Simulation summary

DyWB4 (Pbam, #55) by r²SCAN -> Pugh's ratio B/G 1.11, longitudinal sound velocity 7.06 km/s, sound velocity vT (shear mode) 4.52 km/s, average sound velocity 4.96 km/s, TD 673 K, κ_min 1.9 W m-1 K-1
ordered BaZn2In1.5Ga0.5 (P-4m2, #115) by r²SCAN (remark: metallic, and in good metals electrons carry most of the heat) -> Pugh's ratio B/G 2.09, longitudinal sound velocity 3.47 km/s, sound velocity vT (shear mode) 1.88 km/s, average sound velocity 2.10 km/s, TD 214 K, κ_min 0.47 W m-1 K-1
LaNi2SbN (Cmcm) by r²SCAN (remark: metallic, and in good metals electrons carry most of the heat) -> Pugh's ratio B/G 2.34, longitudinal sound velocity 4.99 km/s, sound velocity vT (shear mode) 2.61 km/s, average sound velocity 2.92 km/s, TD 343 K, κ_min 0.88 W m-1 K-1
LaCuGa2 (Cmmm) by r²SCAN (remark: metallic, and in good metals electrons carry most of the heat) -> Pugh's ratio B/G 1.77, longitudinal sound velocity 4.57 km/s, sound velocity vT (shear mode) 2.59 km/s, average sound velocity 2.88 km/s, TD 314 K, κ_min 0.73 W m-1 K-1
AgZnSb (Aem2, #39) by r²SCAN (remark: metallic, and in good metals electrons carry most of the heat) -> Pugh's ratio B/G 2.83, longitudinal sound velocity 3.50 km/s, sound velocity vT (shear mode) 1.71 km/s, average sound velocity 1.93 km/s, TD 201 K, κ_min 0.47 W m-1 K-1
Rh3AuGe4 (Pm) by r²SCAN (remark: metallic, and in good metals electrons carry most of the heat) -> Pugh's ratio B/G 2.19, longitudinal sound velocity 4.90 km/s, sound velocity vT (shear mode) 2.61 km/s, average sound velocity 2.91 km/s, TD 345 K, κ_min 0.89 W m-1 K-1
C16H10N4 (P-1, #2) by r2SCAN+rVV10 -> Pugh's ratio B/G 2.14, longitudinal sound velocity 3.96 km/s, sound velocity vT (shear mode) 2.12 km/s, average sound velocity 2.37 km/s, TD 336 K, κ_min 1.0 W m-1 K-1
CaY2Ag3In3 (Amm2, #38) by r²SCAN (remark: metallic, and in good metals electrons carry most of the heat) -> Pugh's ratio B/G 2.68, longitudinal sound velocity 3.78 km/s, sound velocity vT (shear mode) 1.89 km/s, average sound velocity 2.12 km/s, TD 221 K, κ_min 0.51 W m-1 K-1
Ca2Au3Al4Si2 (Cmmm, #65) by r²SCAN (remark: metallic, and in good metals electrons carry most of the heat) -> Pugh's ratio B/G 2.28, longitudinal sound velocity 4.78 km/s, sound velocity vT (shear mode) 2.51 km/s, average sound velocity 2.81 km/s, TD 311 K, κ_min 0.75 W m-1 K-1
Ba2Fe2OS2F2 (I4/mmm, #139) by r²SCAN -> Pugh's ratio B/G 1.93, longitudinal sound velocity 4.97 km/s, sound velocity vT (shear mode) 2.75 km/s, average sound velocity 3.06 km/s, TD 348 K, κ_min 0.85 W m-1 K-1
Am (Fm-3m) by r²SCAN (remark: metallic, and in good metals electrons carry most of the heat) -> Pugh's ratio B/G 1.61, longitudinal sound velocity 1.89 km/s, sound velocity vT (shear mode) 1.10 km/s, average sound velocity 1.23 km/s, TD 113 K, κ_min 0.22 W m-1 K-1 [lab value: Am (P63/mmc): Debye temperature = 121 K (calorimetric)]
LaHf2Co2 (I4/mmm) by r²SCAN (remark: metallic, and in good metals electrons carry most of the heat) -> Pugh's ratio B/G 3.62, longitudinal sound velocity 3.83 km/s, sound velocity vT (shear mode) 1.72 km/s, average sound velocity 1.94 km/s, TD 213 K, κ_min 0.55 W m-1 K-1
Y6In5Al (Cmmm, #65) by r²SCAN (remark: metallic, and in good metals electrons carry most of the heat) -> Pugh's ratio B/G 2.49, longitudinal sound velocity 3.98 km/s, sound velocity vT (shear mode) 2.03 km/s, average sound velocity 2.28 km/s, TD 229 K, κ_min 0.51 W m-1 K-1
Ba3InS4Cl (I4/mcm) by r2SCAN+rVV10 -> Pugh's ratio B/G 1.71, longitudinal sound velocity 4.13 km/s, sound velocity vT (shear mode) 2.37 km/s, average sound velocity 2.63 km/s, TD 258 K, κ_min 0.54 W m-1 K-1
BaCa2Mg (P4mm, #99) by r²SCAN (remark: metallic, and in good metals electrons carry most of the heat) -> Pugh's ratio B/G 2.01, longitudinal sound velocity 3.38 km/s, sound velocity vT (shear mode) 1.85 km/s, average sound velocity 2.06 km/s, TD 176 K, κ_min 0.32 W m-1 K-1
Dy2VO5 (P21/c) by r2SCAN+U -> Pugh's ratio B/G 2.43, longitudinal sound velocity 5.16 km/s, sound velocity vT (shear mode) 2.66 km/s, average sound velocity 2.98 km/s, TD 373 K, κ_min 1.0 W m-1 K-1
zinc-blende SiC by r²SCAN -> Pugh's ratio B/G 1.12, longitudinal sound velocity 12.4 km/s, sound velocity vT (shear mode) 7.94 km/s, average sound velocity 8.73 km/s, TD 1193 K, κ_min 3.3 W m-1 K-1 [lab value: longitudinal speed of sound = 11.2 km/s (cubic), Debye temperature = 1200 K (3C); SiC (phase not stated): transverse speed of sound = 7485 m/s, or 7.485 km/s (ceramic)]
Ca3Co4Sn13 (Pm-3n) by r²SCAN (remark: metallic, and in good metals electrons carry most of the heat) -> Pugh's ratio B/G 2.67, longitudinal sound velocity 3.98 km/s, sound velocity vT (shear mode) 1.99 km/s, average sound velocity 2.23 km/s, TD 238 K, κ_min 0.57 W m-1 K-1
HfNiIrGa (F-43m, #216) by r²SCAN (remark: metallic, and in good metals electrons carry most of the heat) -> Pugh's ratio B/G 4.18, longitudinal sound velocity 4.37 km/s, sound velocity vT (shear mode) 1.86 km/s, average sound velocity 2.10 km/s, TD 254 K, κ_min 0.74 W m-1 K-1
MgZrNi2Bi2 (I-42d, #122) by r²SCAN -> Pugh's ratio B/G 1.71, longitudinal sound velocity 4.40 km/s, sound velocity vT (shear mode) 2.52 km/s, average sound velocity 2.80 km/s, TD 307 K, κ_min 0.71 W m-1 K-1
Ni7Pt3 (C2/m, #12) by r²SCAN (remark: metallic, and in good metals electrons carry most of the heat) -> Pugh's ratio B/G 2.38, longitudinal sound velocity 5.06 km/s, sound velocity vT (shear mode) 2.63 km/s, average sound velocity 2.94 km/s, TD 381 K, κ_min 1.1 W m-1 K-1
C5H5AgN2O2 (P21/c, #14) by r2SCAN+rVV10 -> Pugh's ratio B/G 2.67, longitudinal sound velocity 4.08 km/s, sound velocity vT (shear mode) 2.04 km/s, average sound velocity 2.29 km/s, TD 322 K, κ_min 1.0 W m-1 K-1
IrO2F (Cc, #9) by r²SCAN (remark: metallic, and in good metals electrons carry most of the heat) -> Pugh's ratio B/G 1.29, longitudinal sound velocity 4.31 km/s, sound velocity vT (shear mode) 2.66 km/s, average sound velocity 2.94 km/s, TD 387 K, κ_min 1.1 W m-1 K-1
Mg2FeTaO6 (R3) by r2SCAN+U -> Pugh's ratio B/G 1.98, longitudinal sound velocity 7.08 km/s, sound velocity vT (shear mode) 3.88 km/s, average sound velocity 4.33 km/s, TD 587 K, κ_min 1.7 W m-1 K-1
ZnSnAs2 (R3m, #160) by r2SCAN+rVV10 -> Pugh's ratio B/G 1.88, longitudinal sound velocity 4.36 km/s, sound velocity vT (shear mode) 2.44 km/s, average sound velocity 2.71 km/s, TD 276 K, κ_min 0.60 W m-1 K-1 [lab value: ZnSnAs2 (I-42d): transverse speed of sound = 2.49 km/s; ZnSnAs2 (chalcopyrite, I-42d): Debye temperature = 271 K]
AgP15 (P-1) by r2SCAN+rVV10 -> Pugh's ratio B/G 1.36, longitudinal sound velocity 4.55 km/s, sound velocity vT (shear mode) 2.77 km/s, average sound velocity 3.06 km/s, TD 334 K, κ_min 0.75 W m-1 K-1
Sc (R-3m, #166) by r²SCAN (remark: metallic, and in good metals electrons carry most of the heat) -> Pugh's ratio B/G 1.59, longitudinal sound velocity 5.87 km/s, sound velocity vT (shear mode) 3.43 km/s, average sound velocity 3.81 km/s, TD 388 K, κ_min 0.83 W m-1 K-1 [lab value: Sc (P63/mmc): longitudinal speed of sound = 5.57 km/s, transverse speed of sound = 3.07 km/s (polycrystal, transducer transit time), Debye temperature = 352 K (low-temperature limit)]
LaNi6Si4 (P-6m2, #187) by r²SCAN (remark: metallic, and in good metals electrons carry most of the heat) -> Pugh's ratio B/G 2.33, longitudinal sound velocity 6.26 km/s, sound velocity vT (shear mode) 3.27 km/s, average sound velocity 3.66 km/s, TD 463 K, κ_min 1.3 W m-1 K-1
TaAl10 (Fd-3m, #227) by r²SCAN (remark: metallic, and in good metals electrons carry most of the heat) -> Pugh's ratio B/G 2.02, longitudinal sound velocity 6.40 km/s, sound velocity vT (shear mode) 3.50 km/s, average sound velocity 3.90 km/s, TD 446 K, κ_min 1.1 W m-1 K-1
Ca3Mg2Zn (P4/mmm, #123) by r²SCAN (remark: metallic, and in good metals electrons carry most of the heat) -> Pugh's ratio B/G 1.72, longitudinal sound velocity 4.76 km/s, sound velocity vT (shear mode) 2.72 km/s, average sound velocity 3.03 km/s, TD 294 K, κ_min 0.60 W m-1 K-1
NbZnAl (Imma, #74) by r²SCAN (remark: metallic, and in good metals electrons carry most of the heat) -> Pugh's ratio B/G 1.31, longitudinal sound velocity 6.83 km/s, sound velocity vT (shear mode) 4.20 km/s, average sound velocity 4.64 km/s, TD 558 K, κ_min 1.4 W m-1 K-1
Cu3Co4ZrO12 (Im-3, #204) by r2SCAN+U (remark: metallic, and in good metals electrons carry most of the heat) -> Pugh's ratio B/G 2.00, longitudinal sound velocity 7.88 km/s, sound velocity vT (shear mode) 4.32 km/s, average sound velocity 4.81 km/s, TD 693 K, κ_min 2.1 W m-1 K-1